Within DFT-PBEsol, rhombohedral aluminium trifluoride (cell parameters taken from GaF3) is found to have a shear modulus (Hill average) of 59.72 GPa, a Young's modulus (Hill average) of 93.37 GPa, an elastic constant C11 of 84.14 GPa, an elastic constant C12 of -54.45 GPa and an elastic constant C13 of 10.57 GPa.

B1 lead monoselenide was studied in PET-MAD-S 1.6 (machine-learned potential), where its shear modulus (Hill average) equals 22.01 GPa, its Young's modulus (Hill average) equals 57.20 GPa, its elastic constant C11 equals 111.7 GPa, its elastic constant C12 equals 15.48 GPa, its elastic constant C44 equals 12.24 GPa and its Poisson's ratio (Hill average) equals 0.299. Experimentally, PbSe (Fm-3m) has a shear modulus of 25.3 GPa (300 K, ultrasonic pulse-echo), a Young's modulus of 64.8 GPa, a C11 of 123.7 GPa (300 K), a C12 of 19 GPa (300 K), a C44 of 15.9 GPa (rock salt, 298 K) and a Poisson's ratio of 0.291 (isotropic average of measured elastic constants).

Within SevenNet-l3i5 (machine-learned potential), the Ru-Cu-Al compound Ru2Cu3Al5 (P4/mmm) is found to have a shear modulus (Hill average) of 42.05 GPa, a Young's modulus (Hill average) of 114.8 GPa, an elastic constant C11 of 190.9 GPa, an elastic constant C12 of 136.6 GPa, an elastic constant C13 of 113.2 GPa and an elastic constant C33 of 177.9 GPa.

the barium calcium hafnium oxide BaCaHf2O6 (Pm) was studied in MACE-MPA-0 (machine-learned potential) (remark: doubtful), where its shear modulus (Hill average) equals 54.37 GPa, its Young's modulus (Hill average) equals 144.6 GPa, its Poisson's ratio (Hill average) equals 0.330, its longitudinal speed of sound in a polycrystal equals 5.454 km/s, its transverse speed of sound in a polycrystal equals 2.747 km/s and its elastic Debye temperature equals 375.8 K.